First-principles data

monoclinic strontium sulfite [P2_1/m] by MACE-MPA-0 (machine-learned potential) -> volume per atom 15 Å³/atom
monoclinic Sc2TaVAl2As2 [Pm], (2,2) superlattice by PET-MAD-S 1.6 (machine-learned potential) -> volume per atom 17 Å³/atom
hexagonal WMoSe2S2 [P-6m2], (2,2) superlattice by rVV10 -> volume per atom 20 Å³/atom
orthorhombic potassium tantalum oxide [Amm2] by PET-MAD-S 1.6 (machine-learned potential) -> volume per atom 13 Å³/atom [measured: KTaO3 (Pm-3m): volume 12.69 Å³/atom (298 K, diffraction)]
monoclinic Sn2Ge2SSeTe2 [Pm], (4,4) superlattice by LDA -> volume per atom 26 Å³/atom
orthorhombic TaVNbCN2 [Amm2], (1,1) superlattice by GGA-PBEsol -> volume per atom 11 Å³/atom